GeBrI, ultrathin sheet, 180°-twisted bilayer, I-on-I stacking
functional: LDA
interlayer binding energy of the bilayer: 0.149 J/m²

tetragonal SrO2 (#139)
functional: GGA-PBE
mean atomic volume: 14.4 Å3/atom
lab value: volume = 13.76 Å³/atom (diffraction)

rhombohedral B4N2AsP (#160), superlattice, 2/2 stacking
functional: GGA-PBE
ρ: 3.921 g/cm3
mean nearest-neighbor separation: 1.710 Å
a: 2.970 Å
lattice parameter c: 58.93 Å
mean P–neighbor distance (4 nearest neighbors): 1.896 Å
mean As–neighbor distance (4 nearest neighbors): 1.969 Å

Si3H, ultrathin sheet, 180°-twisted bilayer, H-on-H stacking
functional: LDA
EA: 3.94 eV

Cd2MnNiO4 (P3m1), 1 + 1 superlattice
functional: GGA-PBE
remark: not the ground state; doubtful: it includes the strain energy of another functional's geometry
formation energy per atom: -0.86 eV/atom

orthorhombic Ta3Nb3As2P4 (#44), superlattice, 1/1 stacking
functional: r²SCAN
D(E) averaged from about 0.4 eV below to about 0.4 eV above E_F: 0.207 states/eV per atom

Y4AlInN6 (Pmmm), 1 + 1 superlattice
functional: GGA-PBE
calculated electronic band gap: 1.00 eV

monoclinic Ru2NiPtGeSi3 (#6), superlattice, 1/1 stacking
functional: revPBE
remark: doubtful: it includes the strain energy of another functional's geometry
formation energy per atom: -0.51 eV/atom